Simulation summary

* triclinic Sc2Cl2I3Br (space group P1, #1): LDA volume 31.6 Å³ per atom
* rhombohedral Ba4N2HI (space group R-3m, #166): PBEsol volume 26.7 Å³ per atom
* cubic Sn2Ag (space group Fm-3m, #225), ε_biax = -0.8% in the (111) plane: vdW-DF volume 29.1 Å³ per atom
* antifluorite rubidium oxide: r²SCAN volume 25.7 Å³ per atom [expt.: volume = 25.52 Å³/atom (diffraction)]
* LaAgO2 (space group P63/mmc): OFR2 volume 19.0 Å³ per atom
* rhombohedral La2MnNiO6 (space group R-3): HISS volume 11.4 Å³ per atom
* orthorhombic InPt2MgBa (space group F222, #22): SevenNet-0 (machine-learned potential) volume 24.0 Å³ per atom
* trigonal Pt2Os (space group P-3m1, #164): BEEF-vdW volume 15.3 Å³ per atom
* orthorhombic PbMn4Ca2Ge3 (space group Amm2, #38): SOGGA volume 17.8 Å³ per atom
* hexagonal In2BaO4 (space group P6322, #182): PBEsol+D3(BJ) volume 18.7 Å³ per atom [expt.: In2BaO4 (P21/c): volume = 14.68 Å³/atom (diffraction)]
* SnNb2GaSb2 (space group P-4m2): PBEsol volume 19.9 Å³ per atom
* orthorhombic VBaN3 (space group Cmcm, #63), at 4 GPa: HSE06 volume 14.9 Å³ per atom
* orthorhombic PdTaHfSb3 (space group I212121, #24): PET-MAD-S 1.6 (machine-learned potential) volume 21.2 Å³ per atom
* orthorhombic Ga2Ta3Zr (space group Fmm2, #42): r2SCAN+SOC volume 17.5 Å³ per atom
* tetragonal NaClF (space group I4/mmm, #139): PBEsol+D3(BJ) volume 16.3 Å³ per atom
* NbVB4 (space group Pmmm), 1 + 1 superlattice: PET-OMAD-S (machine-learned potential) volume 8.4 Å³ per atom